First-principles data

Task: estimate the r²SCAN result for an InCu₂Mg(110) slab in Fm-3m (8.9 Å thick film) (remark: doubtful).
Answer: electronic density of states near the Fermi level (within about 0.2 eV) 0.292 states/eV per atom

Task: estimate the MACE-MPA-0 (machine-learned potential) result for a NiRu(11-20) slab in P3m1 (5.2 Å thick film).
Answer: E_surf 2.58 J/m^2

Q: What does r²SCAN give for a neutral gold antisite on the gallium site (Au(Ga)) in GaAuY₄O in P2₁/m (28 atoms per supercell, pure elements as reference)?
A: The formation energy is -0.30 eV.

Q: What does r²SCAN+D3(BJ)+SOC give for Zn substituting for As (next to 4 Y and 2 Zr) in Y3ZrAs4 in Cmmm (1 in 16) (remark: doubtful: the average over energy may be far from the value at the Fermi level itself, and can even change the other way)?
A: The electronic density of states near the Fermi level (within about 0.4 eV) is 0.260 states/eV per atom.

Q: What does HSE06 give for a neutral K vacancy in KLaO2 in P63/mmc (32-atom cell, from the pure elements) (remark: doubtful: it includes the strain energy of another functional's geometry)?
A: The formation energy is 4.00 eV.

Q: What does r²SCAN give for NiPt₂CoFe₄ in P4mm?
A: The E_f is -0.21 eV per atom.

Q: What does HSE06 give for an AlSc₅N₆(010) slab in Cmmm (13.2 Å thick film)?
A: The electron affinity (EA) is 2.66 eV.

Q: What does GGA-PBEsol give for zirconium substituting for barium (Zr(Ba)) in cubic FeBaO₃ in Pm-3m (1 of 8 replaced) (remark: doubtful)?
A: The DOS spin polarization near E_F is -36.79 %.

Q: What does HSE06 give for Au₄SrBa in P6/mmm?
A: The computed electronic band gap is 0.00 eV.

Q: What does optPBE-vdW give for the (100) surface of WRuNi2 in I4/mmm (7.3 Å film) (remark: doubtful: it includes the strain energy of another functional's geometry)?
A: The E_surf is 2.70 J/m^2.

Task: estimate the PET-OMAD-S (machine-learned potential) result for Ag₂Au₃ in P4/m (remark: without LO-TO splitting).
Answer: highest phonon wavenumber at q = 0 (without LO–TO splitting) 154 cm^-1

Q: What does HSE06 give for BiBaK in P6₃/mmc?
A: The computed direct band gap is 0.319 eV.

Task: estimate the HSE06 result for a MoTa₅(100) slab in C2/m (9.8 Å thick film).
Answer: electronic density of states near the Fermi level (within about 0.2 eV) 0.690 states/eV per atom

Task: estimate the r²SCAN+rVV10 result for an OsK₂CsO₄(100) slab in I-4m2 (16.0 Å thick film) (remark: doubtful: it includes the strain energy of another functional's geometry).
Answer: E_surf 0.47 J/m^2

Task: estimate the LDA result for a L12 Ni₃Si(311) slab (4.2 Å thick film) (remark: doubtful: it includes the strain energy of another functional's geometry).
Answer: E_surf 2.74 J/m^2

Q: What does PBEsol+DMFT give for hafnium substituting for aluminum (Hf(Al)) in monoclinic NbAlO₄ (25% Hf-doped)?
A: The largest persistent d-electron local moment in the paramagnet is 0.762 Bohr magnetons and the maximum instantaneous local moment of a d shell is 1.510 Bohr magnetons.

Q: What does vdW-DF3-opt1 give for the (100) surface of LaY2Sc2 in P4/mbm (9.1 Å film)?
A: The computed electronic band gap is 0.00 eV.

Q: What does vdW-DF3-opt2 give for Ti substituting for Ta in TaCu3Zn2 in P4/mmm (1 in 4)?
A: The electronic density of states near the Fermi level (within about 0.4 eV) is 0.453 states/eV per atom.

Q: What does r²SCAN give for a neutral iridium vacancy (V(Ir)) in InCu₂IrSc₄ in R-3m (32 atoms/cell)?
A: The electronic density of states near the Fermi level (within about 0.4 eV) is 0.664 states/eV per atom.

Q: What does HSE06 give for a Pt₄BaSi₄(100) slab in I4/m (12.7 Å thick film)?
A: The vacuum work function is 4.17 eV.

Measurements on USbTe (P4/nmm) find an ordered moment of 1.93 μB (tetragonal P4/nmm, single crystal, for U, magnetization).
Q: What does r²SCAN give for USbTe in P4/nmm?
A: The electronic density of states near the Fermi level (within about 0.4 eV) is 0.897 states/eV per atom, the DOS spin polarization near E_F is 76.42 % and the largest atomic spin magnetic moment is 2.485 Bohr magnetons.

Task: estimate the HSE06 result for a (101)-oriented film of YMg₅ (approximately 13 Å in thickness, {301}-oriented in the parent tetragonal frame, cadmium in place of the outermost magnesium).
Answer: vacuum work function 3.70 eV

Q: What does HSE06 give for lead substituting for phosphorus (Pb(P)) (site 1 of 5) in BeP₂ in C2/c (1 of 16 replaced) (remark: doubtful)?
A: The M_tot per cell is 0.000 Bohr magnetons and the largest atomic spin magnetic moment is 0.000 Bohr magnetons.

Task: estimate the r²SCAN result for Rh₂TiHfSi₂ in Pmn2₁.
Answer: E_f -1.07 eV per atom